Task: estimate the Stillinger-Weber (force field) result for CdHgSTe in Pmm2 (+0.5% biaxial strain in the (001) plane).
Answer: volume 29.2 Å³/atom

Task: estimate the r2SCAN+rVV10 result for NbS2Se2W in P3m1.
Answer: volume 20.2 Å³/atom

Q: What does PBE+D3 give for Al2O6SnSr in I-42m?
A: The hole mass (harmonic mean over directions) is 1.211 m_e.

Task: estimate the PBE result for AlH6LiNa2 in Fm-3m (-2% uniaxial strain along [110]) (remark: doubtful).
Answer: hole mass (harmonic mean over directions) 0.626 m_e

Q: What does PBE give for CaCdCo4O8 in F-43m?
A: The formation energy is -1.32 eV/atom.

Task: estimate the PET-OMAD-S (machine-learned potential) result for TaNbS3Se in P3m1 (remark: doubtful: it includes the strain energy of another functional's geometry).
Answer: formation energy -1.06 eV/atom

Task: estimate the PBE result for AlAu in Pm-3m.
Answer: density 11.11 g/cm³, mean distance to the nearest neighbour 2.791 Å, lattice constant a 3.223 Å and shortest distance from Au to another atom 2.791 Å
When AlAu (monoclinic B31, P21/m) is measured, the density is 10.7 g/cm³.

Task: estimate the LDA result for Al2AsSb in P-4m2.
Answer: formation energy -0.27 eV/atom

Task: estimate the CHGNet 0.3.0 (machine-learned potential) result for KLaO6Zr2 in Pmma (+1.5% biaxial strain in the (001) plane).
Answer: volume 14.7 Å³/atom

Q: What does PBE give for Ag2O2Pb in C2/c (+3% biaxial strain in the (001) plane, other dimensions held)?
A: The mean distance to the nearest neighbour is 2.158 Å, the shortest distance from Pb to its first shell of neighbours is 2.291 Å and the longest distance from Pb to its first shell of neighbours is 2.522 Å.

Task: estimate the EAM (force field) result for L10 FeNi (+2% uniaxial strain along [001]).
Answer: lowest optical phonon at the zone centre (negative if imaginary) 189.9 cm⁻¹

Task: estimate the PET-OMat-S (machine-learned potential) result for Hg5Se4Te in I-4m2 (-2% uniaxial strain along [001]).
Answer: volume 31.9 Å³/atom

Q: What does MEAM (force field) give for hcp Y in P63/mmc (-1.2% biaxial strain in the (0001) plane)?
A: The volume is 32.7 Å³/atom.
Experimentally, unstrained Y (P63/mmc) has a volume of 33.79 Å³/atom (diffraction).

Q: What does GW (G0W0 from PBE) give for cubic O3SrTi (+2% biaxial strain in the (110) plane, other dimensions held)?
A: The theoretical smallest direct gap is 3.364 eV.
Measurements on unstrained O3SrTi (cubic perovskite, Pm-3m) find a smallest direct gap of 3.77 eV (single crystal, 300 K, spectroscopic ellipsometry).

Q: What does MACE-MPA-0 (machine-learned potential) give for NaBaNbBiO6 in F-43m?
A: The formation energy is -2.21 eV/atom.

Q: What does r2SCAN give for BiI4Li in Imma (-1% biaxial strain in the (001) plane)?
A: The mean electron effective mass is 0.38 m_e.